HSE06 hybrid DFT predicts that Fe<sub>2</sub>Sb<sub>3</sub> (R-3c) ((0001)-plane biaxial strain: -1.5%) has a total magnetic moment per atom of 1.1 μ_B/atom. r2SCAN meta-GGA gives Cu<sub>2</sub>In<sub>2</sub>SSe<sub>3</sub> (P1) a volumetric mass density of 5.480 g cm⁻³, a mean nearest-neighbour distance of 2.404 Å, a unit-cell edge length a of 7.047 Å, a lattice parameter b of 7.050 Å, a c-axis length of 8.109 Å and an average of the 4 shortest interatomic distances from the In site of 2.589 Å. OFR2 predicts that hexagonal close-packed Al (remark: doubtful: the k-mesh, or the interpolation on it, may be too coarse) has a mean atomic volume of 16 Å^3/atom. Experiment gives Al (Fm-3m) a volume of 16.60 Å³/atom (diffraction). rMS-RPBEl gives NbAu2 (P6/mmm) (+3% biaxial strain in the (0001) plane, other dimensions held) a DOS within ~0.2 eV of E<sub>F</sub> of 0.325 states/eV per atom, an elastic strain energy of 41.49 meV atom⁻¹ and an average in-plane stress (tensile positive) of 12.26 GPa. MVS predicts that beta-BMo (Cmcm) ([010] axis strained by +1.6%, remaining dimensions unchanged) has a calculated bandgap energy of 0.0 eV. In experiments on unstrained BMo (β, Cmcm), the band gap is 0 eV (metallic, no gap). GGA-PBEsol predicts that O<sub>3</sub>SiZn (Ibam) (uniaxial strain ∥ [001]: +2%) has an ε(0) of 6. DFT-LDA predicts that Ga<sub>2</sub>N<sub>4</sub>SnZn (Pm) has a directionally averaged hole effective mass (harmonic mean) of 0.324 mₑ. vdW-DF2 predicts that FNbO<sub>3</sub>Rb<sub>2</sub> (I4mm) has a ΔE<sub>f</sub> of -2.9 eV per atom.